Computed values

| formula | symmetry | case | functional | remark | calculated lowest direct band-gap energy E_dir [eV] | measured |
|---|---|---|---|---|---|---|
| Ge5Si3 | R3m | - | PBEsol | - | 0.574 | - |
| B2 CsCl | - | (111)-plane biaxial strain: -0.5% | GW (G0W0 from PBE) | - | 7.810 | unstrained CsCl (CsCl type, Pm-3m): band gap = 8.3 eV (mostly low-temperature values) |
| CuCrOS | Pm | - | PBE | - | 0.735 | - |
| Pb2ZrTiO6 | P4/mmm | at 12 gigapascals | r²SCAN | - | 1.996 | - |
| In2GeSiO7 | Cm | (010)-plane biaxial strain: -1.2% | PBE | - | 2.319 | - |
| GeSnSe4 | - | free-standing 2D crystal, lattice fixed to that of HfSnSe4 | LDA | doubtful: the gap is so narrow that the bands may be crossed or inverted | 0.448 | - |
| CuBr | - | free-standing 2D crystal | LDA | - | 2.033 | - |
| BiSbSeTe2 | - | free-standing 2D crystal, -1% in-plane biaxial strain | HSEsol | - | 1.457 | - |
| Ca2ZrTiO6 | P4/mmm | at 9 GPa | RPBE | - | 2.063 | - |
| AuSbSSe | R3m | at 4 gigapascals | PBE+D3 | - | 1.192 | - |
| Rb2PdC2 | P-3m1 | -1.5% biaxial strain in the (0001) plane | PW91 | - | 1.591 | unstrained Rb2PdC2 (P-3m1): smallest direct gap = 2.77 eV (powder, diffuse reflectance) |
| InScO3 | R3c | - | LDA | - | 2.850 | - |